Calculated properties

Task: estimate the HSE06 hybrid DFT result for ScPtP (P-6m2, No. 187).
Answer: ΘD (elastic) 291.4 K

Q: What does r2SCAN meta-GGA give for TiMo2NbC2 (Pm, No. 6)?
A: The N(E) within ~0.2 eV of EF is 0.407 states/eV per atom, the Drude plasma energy ħω_p averaged over directions is 3.644 eV and the ρ0λ averaged over transport directions is 16.40 10⁻¹⁶ Ω m².

Task: estimate the SCAN result for In3B2As5 (R3m, No. 160) (remark: doubtful: it includes the strain energy of another functional's geometry).
Answer: E_f 0.13 eV atom⁻¹

As measured, ZnTe (F-43m) has an electronic permittivity of 7.28 (sphalerite) and a refractive index of 2.719 (at 2000 nm, 293 K, recommended fit to published measurements).
Q: What does DFT-LDA give for ZnTe (remark: doubtful)?
A: The average high-frequency dielectric constant is 9.499 and the long-wavelength index of refraction (isotropic average) is 3.082.

Task: estimate the HSE06 hybrid DFT result for ZrPd2Zn (P63/mmc).
Answer: volume 17.0 Å^3/atom

Q: What does DFT (PBEsol) give for YSc4InN6 (P-3m1) (remark: doubtful)?
A: The average high-frequency dielectric constant is 11.50 and the long-wavelength index of refraction (isotropic average) is 3.391.

Task: estimate the HSE06 hybrid DFT result for Ti2Te (I4/mmm).
Answer: N(E) within ~0.2 eV of EF 0.500 states/eV per atom and average electron speed at the Fermi level 5.331 10⁵ m/s

Task: estimate the DFT (PBEsol) result for Ba2PI (R-3m, No. 166).
Answer: bulk modulus 29 GPa